Simulation summary

formula	space group	system	functional	volume [Å³/atom]	lab value
Al₅Ge₅V₂	Cmcm, no. 63	-	DFT (PBE)	17	volume 16.61 Å³/atom (293 K, diffraction)
BiCaMn₂Sb	P3m1, no. 156	-1.6% uniaxial strain parallel to [11-20]	PET-OMat-S (machine-learned potential)	27	-
C₃Ta₂Ti	Immm, no. 71	biaxial ε∥ = -1.5%, (010) plane	SevenNet-0 (machine-learned potential)	11	-
Hg3CdS2Te2	P4/mmm	at 1.5 GPa	DFT-LDA	23	-